DFT results

Ge2SiO6 (C2, No. 5); DFT (r2SCAN); mean atomic volume: 13.2 Å³ per atom
Zn2Pr (Imma, No. 74); DFT (r2SCAN); mean atomic volume: 21.4 Å³ per atom
Sn2Cs2O3 (Pm-3m, No. 221); r2SCAN+rVV10; mean atomic volume: 25.6 Å³ per atom [measured: Sn2Cs2O3 (Pnma): volume = 26.63 Å³/atom (diffraction)]
Rb2Ti2O5 (C2/m); hybrid DFT (HSE06); mean atomic volume: 16.7 Å³ per atom
RhGa3 (P42/mnm); DFT (r2SCAN); mean atomic volume: 17.3 Å³ per atom [measured: RhGa3 (Cmc21): volume = 15.56 Å³/atom (diffraction)]
LiTl2GaF6 (Fm-3m); DFT (r2SCAN); mean atomic volume: 13.8 Å³ per atom
TaRuRh2 (P4/mmm); DFT (r2SCAN); mean atomic volume: 14.4 Å³ per atom
CrLi2O3 (C2/m, No. 12); hybrid DFT (HSE06); mean atomic volume: 8.3 Å³ per atom